We ran PET-OMAD-S (machine-learned potential) on Ni2Si2Y (#139) (under biaxial strain of +1% in the (110) plane) and found that its mean atomic volume is 14.7 Å^3/atom. Measurements on unstrained Ni2Si2Y (I4/mmm) find a volume of 14.97 Å³/atom (diffraction).